Calculated properties

## monoclinic Ba3HfTi2P6 (barium hafnium titanium phosphide) (#12)
HSEsol+SOC results
atomic volume: 22.5 Å3/atom

## BaAg2Si2 (I4/mmm), +2% biaxial strain in the (110) plane
BEEF-vdW results
atomic volume: 23.0 Å3/atom

## monoclinic gallium telluride (#12)
PET-OMat-S+D3(BJ) (machine-learned potential) results
lowest optical phonon frequency at Γ (imaginary shown as negative): 36.78 cm-1

## rhombohedral Ti-Rh compound Ti4Rh (#166)
r²SCAN results
D_calc: 6.149 g/cm^3
average nearest-neighbor distance: 2.627 Å
unit-cell parameter a: 4.464 Å
c lattice constant: 13.82 Å
mean bond length between the Ti site and its 8 nearest neighbours: 2.766 Å

## trigonal HfSSe3Ti (#156), at 1 GPa
rVV10 results
atomic volume: 22.8 Å3/atom

## Au5Ag (Cmmm), +0.5% uniaxial strain along [010]
r²SCAN results
atomic volume: 17.5 Å3/atom

## MgCd2WO6 (R3), at 7.5 GPa
DD-RSH-CAM results
theoretical energy band gap: 5.18 eV

## hexagonal BI3 (boron triiodide) (#176)
vdW-DF-C09 results
lowest optical phonon frequency at Γ (imaginary shown as negative): 30.81 cm-1

## tetragonal Ba-Mg compound Ba2Mg (#139)
vdW-DF2 results
lowest optical phonon frequency at Γ (imaginary shown as negative): 54.82 cm-1

## delta-Al3Pd2, +2% biaxial strain in the (11-20) plane
HSE results
remark: without LO-TO splitting
top zone-centre optical mode: 320 cm-1

## orthorhombic ScIr2CuB2 (scandium iridium copper boride) (#65)
GGA-PBEsol results
bulk modulus B: 223 GPa

## SnZn4S5 (Imm2)
r²SCAN results
lowest optical phonon frequency at Γ (imaginary shown as negative): 27.79 cm-1

## trigonal BGaNP (#156), at 2 GPa
r2SCANh results
theoretical energy band gap: 1.40 eV

## orthorhombic SrLuAuS3 (strontium lutetium gold sulfide) (#63)
vdW-DF results
conduction-band effective mass: 0.74 m_0

## trigonal C4Hf2MoSi (#156), +2.25% uniaxial strain along [1-100], other dimensions held
HSE results
mean density of states in a window of roughly ±0.2 eV centred on E_F: 0.205 states/eV per atom
strain energy: 5.654 meV/atom
σ (uniaxial, tension positive): 5.878 GPa

## rhombohedral Mg3N2 (magnesium nitride) (#167), +0.5% uniaxial strain along [0001]
r²SCAN results
remark: without LO-TO splitting
top zone-centre optical mode: 570 cm-1

## tetragonal ordered Si0.5Ge0.5O2 (#119)
r²SCAN results
D_calc: 4.830 g/cm^3
average nearest-neighbor distance: 1.789 Å
unit-cell parameter a: 3.593 Å
c lattice constant: 8.773 Å
mean bond length between the Si site and its 6 nearest neighbours: 1.797 Å

## orthorhombic SrSn4Se5 (strontium tin selenide) (#71), -1% uniaxial strain along [010]
GGA-PBEsol results
remark: without LO-TO splitting
top zone-centre optical mode: 193 cm-1

## monoclinic Zn5NiV4O16 (zinc nickel vanadium oxide) (#12)
GGA-PBEsol results
heat of formation: -1.91 eV/atom

## orthorhombic Sb2Se5 (antimony pentaselenide) (#43)
HSE results
theoretical energy band gap: 1.87 eV

## hexagonal CoB (cobalt monoboride) (#194)
r²SCAN results
D_calc: 7.227 g/cm^3
average nearest-neighbor distance: 1.962 Å
unit-cell parameter a: 3.133 Å
c lattice constant: 3.769 Å
mean bond length between the Co site and its 6 nearest neighbours: 2.040 Å
experimental value: CoB (Pnma): density 7.32 g/cm³ (theoretical density)

## BeZnGe2As4 (I-4)
PET-MAD-S 1.6+D3(BJ) (machine-learned potential) results
atomic volume: 20.9 Å3/atom

## tetragonal ordered Ca0.25Sr0.75S (#123)
GGA-PBEsol results
atomic volume: 25.6 Å3/atom

## trigonal Be2PbS3 (beryllium lead sulfide) (#164)
r²SCAN results
D_calc: 5.413 g/cm^3
average nearest-neighbor distance: 2.440 Å
unit-cell parameter a: 3.495 Å
c lattice constant: 9.318 Å
mean bond length between the Be site and its 6 nearest neighbours: 2.378 Å

## rhombohedral Mg2GaBiO6 (magnesium gallium bismuth oxide) (#146)
SevenNet-l3i5 (machine-learned potential) results
elastic constant C44: 62.43 GPa
Poisson's ratio from the Hill-averaged bulk and shear moduli: 0.298
polycrystalline longitudinal sound velocity: 6.151 km/s
polycrystalline transverse sound velocity: 3.297 km/s
elastic Debye temperature θ_D: 486.3 K

## MgMoO4 (P21/c)
HSE results
mean bond length between the Mg site and its 4 nearest neighbours: 1.941 Å

## orthorhombic CsLi2P (cesium lithium phosphide) (#59)
r²SCAN results
heat of formation: -0.66 eV/atom

## trigonal lithium niobate, +2.4% uniaxial strain along [0001]
PET-OMat-S (machine-learned potential) results
atomic volume: 11.2 Å3/atom
experimental value: unstrained LiNbO3 (R3c): volume 10.62 Å³/atom (293 K, diffraction)

## TaPd2 (Cmcm), +1.6% biaxial strain in the (001) plane
GGA-PBEsol results
remark: without LO-TO splitting
top zone-centre optical mode: 204 cm-1

## PbZn2SeTe2 (Cm)
r²SCAN results
static ε_r: 12.0

## monoclinic Ca2S3SeZn2 (#5)
r²SCAN results
heat of formation: -1.51 eV/atom

## trigonal Al3As2GaP2 (#156)
HSE results
theoretical energy band gap: 2.10 eV